Computed values

Task: estimate the DFT (LDA) result for orthorhombic ordered Sc0.8In0.2N in Immm (under uniaxial strain of +2.4% in the [001] direction).
Answer: volume 11.3 Å³/atom

In the lab, AsMnV (P4/nmm) shows a volume of 14.97 Å³/atom (diffraction).
Q: What does MACE-MPA-0 (machine-learned potential) give for tetragonal AsMnV in P4/nmm?
A: The volume is 13.5 Å³/atom.

Task: estimate the DFT-PBE result for monoclinic Bi2O8TiW in C2.
Answer: volume 13.3 Å³/atom

Experimentally, unstrained Ni3Fe (Pm-3m) has a volume of 11.14 Å³/atom (diffraction).
Task: estimate the PET-OMat-S (machine-learned potential) result for Ni3Fe in R-3m (-1.2% uniaxial strain along [0001]).
Answer: volume 10.9 Å³/atom